First-principles data

Crystal, Symmetry, System, Functional, Remark, Result, experimental value
Hf2RhAu3, P4mm, "neutral Au vacancy (next to 1 Au, 5 Hf and 4 Rh), 24-atom cell", v2-sregTM, -, density of states within about 0.4 eV of the Fermi level 0.463 states/eV per atom, -
In₅N₂As₂Sb, Cm, "(010) surface plane, 4.0 Å thick", DFT-HSE06, doubtful: it includes the strain energy of another functional's geometry, surface energy 0.32 J/m2, -
In₂GaN₃, Cc, -, SOGGA, -, calculated widest gap near the Fermi level 0.283 eV; calculated gap between filled and empty levels 0.283 eV, -
strontium oxide, P6₃/mmc, "(101̄1) surface plane, 11.9 Å thick", DFT-PBEsol, -, electron affinity 2.65 eV, SrO (Fm-3m): electron affinity = 1 eV
Pb4Se3Te, Imm2, "(100) surface, 9.3 Å film", DFT-r2SCAN, -, surface energy 0.22 J/m2, -
Hf₂Nb₃C₂N₃, C2/m, "(100) surface plane, 18.4 Å thick", DFT-HSE06, -, calculated band gap 0.00 eV, -
cadmium oxide, Pm3̄n, -, r2SCAN+rVV10, doubtful: it includes the strain energy of another functional's geometry, formation energy -1.08 eV/atom, "CdO (fcc, Fm-3m): formation enthalpy = -258.2 kJ/mol, or -1.338 eV/atom (298 K)"
RuAl2, Fddd, "Hf substituting for Al, 1 in 16", DFT-HSE06, -, calculated widest gap near the Fermi level 0.541 eV; calculated gap between filled and empty levels 0.000 eV, "undoped RuAl2 (Fddd): band gap = 0.3 eV (polycrystal, 95% dense, Arrhenius fit of resistivity above 500 K)"
MgZn₅Se₂Te₄, P3m1, "neutral Seᵢ, periodic cell with 36 atoms", DFT-r2SCAN, -, largest shift of a host atom 0.806 Å, -
Sr₂NiCuP₂, P6̄m2, "neutral V_{P} (next to 3 Cu), periodic cell with 24 atoms", r2SCAN+SOC, doubtful, density of states within about 0.4 eV of the Fermi level 0.365 states/eV per atom, -
Ba₂CaMg₃, P4/mmm, "neutral Bᵢ, periodic cell with 24 atoms", PBEsol+D3(BJ), -, density of states within about 0.4 eV of the Fermi level 0.921 states/eV per atom, -
gadolinium tritelluride, -, "Br_{Te} (6-fold site) in a sheet, 1 in every 24 substituted", HISS, -, density of states within about 0.4 eV of the Fermi level 0.166 states/eV per atom; net spin moment of the cell 55.84 μB; largest spin moment on one atom 7.088 μB, -
Au5Ag, P-62m, -, r2SCAN+SOC, doubtful: it includes the strain energy of another functional's geometry, formation energy -0.03 eV/atom, -
PtPd₄Ni₄, I4/mmm, -, DFT-PBEsol, without LO-TO splitting, highest zone-center phonon frequency 234 cm-1, -
Hg2ZnS3, Cmc21, "(100) surface, 6.0 Å film", rMS-RPBEl, -, calculated smallest direct gap 1.857 eV, -
YPt₄GaAl₂, R3̄m, "Pb_{Ga}, 1 in every 4 substituted", DFT-HSE06, -, substitution energy 3.04 eV, -
ZrTiSi, P4/nmm, "(100) surface plane, 5.6 Å thick", DFT-r2SCAN, -, mean distance to the nearest neighbour 2.642 Å; distance between the film's outermost nuclei 3.921 Å; shortest distance between two atoms 2.592 Å, -
Nb₃Te₂, I4/mmm, "S_{Te}, 1 in every 10 substituted", rev-vdW-DF2, -, substitution energy -1.13 eV, -
SrNiCuSi, P6̄m2, "Ag_{Cu}, 1 in every 8 substituted", r2SCAN+rVV10, -, substitution energy 0.63 eV, -
Sc₅Sb₄Se, I4/m, -, DFT-PBEsol, -, density of states within about 0.4 eV of the Fermi level 0.334 states/eV per atom, -
SrRh₂O₆, P3̄1m, "(112̄0) surface plane, 10.4 Å thick", DFT-PBEsol, -, net magnetic moment 0.06 μB/atom, -
La₃NiInSbS₆, P1, close dopant pair, DFT-r2SCAN, not the ground state, shortest distance between the two Sb atoms 2.813 Å, -
BaAgCuAs₂, P4/nmm, -, DFT-r2SCAN, -, density of states within about 0.4 eV of the Fermi level 0.382 states/eV per atom, -
MAX-phase Ti₂GaN, -, "Nb_{Ti}, 1 in every 16 substituted", SG4, -, density of states within about 0.4 eV of the Fermi level 0.435 states/eV per atom, -
Ta₅Mo₄Co, P4/mmm, -, MACE-MPA-0 (machine-learned potential), without LO-TO splitting, highest zone-center phonon frequency 226 cm-1, -
MgCdSeTe, Cc, -, DFT-r2SCAN, -, mean electron effective mass 0.16 m_e, -
ScZrIrAg, F4̄3m, "(110) surface plane, 4.7 Å thick", DFT-r2SCAN, -, work function 3.70 eV, -
Ti3Cu, Pm-3n, "neutral Cu vacancy, 32-atom cell, Ti-rich", DFT-r2SCAN, -, formation energy 2.70 eV, -
Ba₂AuAg₃Sn₄, P4̄m2, "Pd_{Au}, 1 in every 4 substituted", DFT-PBEsol, doubtful, substitution energy -0.25 eV, -
CuCNS, Cmc2₁, -, optB86b-vdW, -, calculated band gap 2.15 eV, CuCNS (phase not stated): band gap = 3.5 eV
1T-tantalum disulfide, P3̄m1, "2D form, 1-layer slab", rev-vdW-DF2, -, formation energy -1.11 eV/atom, -
TaRhCu₄, F4̄3m, "neutral Cu_{Ta}, periodic cell with 24 atoms", DFT-r2SCAN, -, density of states within about 0.4 eV of the Fermi level 0.490 states/eV per atom, -